When GaSbO4 (#109) is calculated with an optimally tuned hybrid (PBE-based), the tuned share of exact exchange at short range is 26.2 % and the spread of the Wannier function that it's tuned on is 0.83 Å². We ran r2SCAN on BaCaC2O6 (#5) and found that its density is 3.47 g/cm³, its energy above competing phases is 60 meV/atom and its cohesive energy is 6.02 eV/atom. In the lab, BaCaC2O6 (alstonite) shows a density of 3.71 g/cm³. When FeBaF4 (#36) is calculated with r²SCAN+U, the volume is 15.2 Å³ per atom. Experiment gives it a volume of 15.33 Å³/atom (diffraction). When MnCrTe2 (P-3m1) is calculated with r2SCAN, the volume is 24.1 Å³ per atom. When Na4Ag6Hg2S7 (Fmm2) is calculated with r2SCAN, the net moment is 0.00 μB per atom. When PO2 (#36) is calculated with r²SCAN+rVV10, the energy of formation is -1.97 eV per atom. When Ir3Se8 (#148) is calculated with r2SCAN, the shear modulus is 63 GPa and the Young's modulus is 155 GPa. We ran r²SCAN+U on Co2NaO4 (#11) and found that its energy of formation is -1.33 eV per atom.